Simulation summary

At the optB86b-vdW level, Hf2ZrS3Se3 (P3m1) (at 2 GPa) shows a volume of 22.3 Å³ per atom.
At the SevenNet-0 (machine-learned potential) level, TiMoAgAl (Pmmm) (remark: doubtful: it relaxed to a cell whose proportions differ from the given one's by over 8%) shows a volume of 15.7 Å³ per atom.
According to optB88-vdW, beta-cristobalite SiO2 (I-42d) has a volume of 13.5 Å³ per atom. In experiments on SiO2 (P3121), the volume is 12.58 Å³/atom (diffraction).
At the PET-OMat-S (machine-learned potential) level, NiCuP (F-43m) shows a volume of 12.8 Å³ per atom.
At the r2SCAN0 level, Al3NPAs (P3m1) shows a volume of 17.3 Å³ per atom.
According to r2SCAN meta-GGA, cadmium carbodiimide (R-3m) (-1% biaxial strain in the (0001) plane) has a volume of 13.0 Å³ per atom. In the lab, unstrained CdCN2 (R-3m) shows a volume of 13.10 Å³/atom (diffraction).
At the r2SCAN+D3(BJ)-ATM level, ZnTi2N (R-3m) shows a volume of 12.8 Å³ per atom.
At the r2SCAN+SOC level, ZnMg5S2Te4 (P3m1) shows a volume of 29.0 Å³ per atom.